Computed values

| compound | symmetry | system | theory | remark | calculated min. direct gap [eV] | experiment |
|---|---|---|---|---|---|---|
| KLiCdTe2 | I-4m2, No. 119 | lattice parameters set to KLiMgTe2 values | N12-SX | - | 2.270 | - |
| Ag2CaCl4 | C2/m, No. 12 | - | evGW0@r2SCAN | - | 4.782 | - |
| Cs2NaTaSe4 | I-42m, No. 121 | - | HSE06 | - | 2.939 | - |
| CsLiCdO2 | P3m1, No. 156 | - | HSE06 | - | 2.742 | - |
| Hf3TiO8 | P-43m, No. 215 | - | HSE06 | - | 5.256 | - |
| ZnPbSSe | P-6m2, No. 187 | - | HSE06 | - | 0.987 | - |
| Mg3BN3 | P63/m, No. 176 | - | HSE06 | - | 3.776 | - |
| N2S3O | Cc | at 4 GPa | DD-r2SCANH | - | 3.711 | - |
| Zn3PI3 | Pm, No. 6 | -3.6% strain along [100], no Poisson relaxation | r2SCAN | - | 2.523 | - |
| CaLa2SiO6 | R-3, No. 148 | - | r2SCAN | - | 4.780 | - |
| Zn2Al2Se3Te2 | P-3m1 | - | DD-r2SCANH | - | 1.810 | - |
| RbCsAg3AuP2 | Cm, No. 8 | - | HISS+SOC | - | 1.668 | - |
| LaTeF | P63/mmc, No. 194 | - | PBEsol | - | 0.747 | - |
| orthorhombic LaYO3 | - | - | HSE06 | - | 6.324 | - |
| AlN | Fm-3m | -0.5% biaxial strain in the (001) plane | r2SCAN+D3(BJ) | - | 6.648 | AlN (F-43m): smallest direct gap = 5.93 eV (film, spectroscopic ellipsometry) |
| Ge2SSe3 | Cm | - | GW (G0W0 from r2SCAN) | - | 2.914 | - |
| BaSrScNbO6 | Cm, No. 8 | biaxial ε∥ = +1%, (001) plane | evGW@r2SCAN | - | 5.223 | - |
| wurtzite CdSe | - | biaxial ε∥ = -0.5%, (0001) plane | r2SCAN0 | - | 2.611 | unstrained CdSe (P63mc): band gap = 1.7 eV (300 K) |
| In3AlP3As | Cm, No. 8 | - | LDA | - | 0.507 | - |
| SnSiO4 | I-4 | at 2.5 GPa | r2SCAN | - | 4.322 | - |
| AgAlSe2 | P-4m2 | -0.75% biaxial strain in the (001) plane | mTASK | - | 2.658 | unstrained AgAlSe2 (chalcopyrite, I-42d): band gap = 2.55 eV |
| Ge4MgSSe4 | R3m, No. 160 | - | HISS | doubtful: it relaxed to a cell whose proportions differ from the given one's by over 8% | 1.882 | - |
| MgZn3S2Se2 | R3m | +1% uniaxial strain along [0001], other dimensions held | GW (G0W0 from r2SCAN) | - | 2.863 | - |
| Ba2ZrTiN4 | I-4, No. 82 | - | LDA | - | 2.112 | - |
| SrAu2Te2 | I4/mmm, No. 139 | - | HSE06 | - | 0.405 | - |
| Al4P3As | R3m, No. 160 | biaxial ε∥ = -1.5%, (0001) plane | WC | - | 2.054 | - |
| InGaN2 | R-3m, No. 166 | biaxial ε∥ = +1.6%, (10-10) plane | LAK | - | 1.218 | In0.5Ga0.5N (alloy, wurtzite, P63mc): band gap = 1.75 eV (film, 295 K, optical absorption) |
| BeCdHgS3 | P3m1, No. 156 | - | HSE03 | - | 1.681 | - |
| Cu2CaSiS3Se | Cm, No. 8 | - | r2SCAN50 | - | 5.631 | - |
| Cd3Zn3S5Se | P3m1 | - | BLYP | - | 1.143 | - |
| InGaAlP3 | C2221, No. 20 | - | evGW0@r2SCAN | - | 2.185 | - |
| β-Y2Si2O7 | - | (100) biaxial strain, ε∥ = +1.5%, ε⊥ = 0 | HSE06 | - | 6.497 | - |